{"compound": "paraelectric SrBi₂Ta₂O₉", "space_group": "I4/mmm", "system": "at a pressure of 4 GPa", "method": "r²SCAN", "V/N [Å^3/atom]": 13, "expt.": "SrBi2Ta2O9 (I4/mmm) at ambient pressure: volume = 13.85 Å³/atom (diffraction)"}
{"compound": "TaNbP4", "space_group": "Cm", "system": "+2.4% uniaxial strain along [100]", "method": "WC", "V/N [Å^3/atom]": 16}
{"compound": "Hf4WSi5", "space_group": "R-3m", "system": "at 12 GPa", "method": "r²SCAN", "V/N [Å^3/atom]": 17}
{"compound": "ordered MoS₁.₅Se₀.₅", "space_group": "Imm2", "method": "rev-vdW-DF2", "V/N [Å^3/atom]": 19}
{"compound": "Ca₂Mg₂HfScGe₄", "space_group": "Amm2", "method": "PET-MAD-S 1.6 (machine-learned potential)", "V/N [Å^3/atom]": 21}
{"compound": "ordered Sn₀.₁₂₅Si₀.₃₇₅Ge₀.₅", "space_group": "Pmm2", "system": "+2% (001) biaxial strain", "method": "GGA-PBE", "V/N [Å^3/atom]": 24}
{"compound": "ScSr2VO6", "space_group": "P4/mmm", "method": "GGA-PBE", "V/N [Å^3/atom]": 13}
{"compound": "Hf₃Ru₃As₂P", "space_group": "P6̄", "system": "-1.5% (112̄0) biaxial strain", "method": "GGA-PBEsol", "V/N [Å^3/atom]": 15}
{"compound": "GaAlSbBi", "space_group": "P3m1", "method": "GGA-PBE", "V/N [Å^3/atom]": 32}
{"compound": "Mo", "space_group": "Im-3m", "method": "RPBE", "V/N [Å^3/atom]": 16, "expt.": "volume = 15.58 Å³/atom (diffraction)"}
{"compound": "CrTaS2Se2", "space_group": "P3m1", "system": "+0.75% biaxial strain in the (0001) plane", "method": "rev-vdW-DF2", "V/N [Å^3/atom]": 19}
{"compound": "BaCd₄La intermetallic", "space_group": "F4̄3m", "system": "[001] axis strained uniaxially by +0.75%", "method": "GGA-PBEsol", "V/N [Å^3/atom]": 27}
{"compound": "ordered Ge₀.₅Si₀.₅O₂", "space_group": "C2", "system": "[001] axis strained uniaxially by +3%", "method": "rigid-ion Morse (force field)", "V/N [Å^3/atom]": 19}
{"compound": "VTa intermetallic", "space_group": "R3̄m", "method": "LDA", "remark": "doubtful: it relaxed to a cell whose proportions differ from the given one's by over 8%", "V/N [Å^3/atom]": 15}
{"compound": "Sr₂SnZrO₆ (strontium tin zirconium oxide)", "space_group": "P4/mmm", "method": "r²SCAN", "V/N [Å^3/atom]": 14}
{"compound": "SnZrGe2O8", "space_group": "Pmm2", "method": "GGA-PBEsol", "V/N [Å^3/atom]": 11}
{"compound": "ordered Mg₀.₂₅Zn₀.₇₅O", "space_group": "Cm", "system": "[001] axis strained uniaxially by -1%", "method": "rigid-ion Morse (force field)", "V/N [Å^3/atom]": 12}
{"compound": "TeGeO₄", "space_group": "Cmmm", "method": "GGA-PBEsol", "V/N [Å^3/atom]": 12}
{"compound": "CaMg2Sb2", "space_group": "P-3m1", "method": "WC", "V/N [Å^3/atom]": 28, "expt.": "volume = 28.51 Å³/atom (diffraction)"}
{"compound": "MgSnN₂ (magnesium tin nitride)", "space_group": "R3m", "method": "GGA-PBEsol", "V/N [Å^3/atom]": 14}
{"compound": "tetragonal BiOI", "method": "PBE+D3(BJ)", "V/N [Å^3/atom]": 24, "expt.": "volume = 24.16 Å³/atom (diffraction)"}
{"compound": "HfZrSnSe6", "space_group": "P3m1", "method": "rev-vdW-DF2", "V/N [Å^3/atom]": 25}
{"compound": "Ti₂NbMoS₈ (titanium niobium molybdenum sulfide)", "space_group": "C2/m", "system": "-1% (100) biaxial strain", "method": "GFN1-xTB (tight binding)", "V/N [Å^3/atom]": 17}
{"compound": "Ga5AlN6", "space_group": "P31m", "method": "GFN1-xTB (tight binding)", "V/N [Å^3/atom]": 13}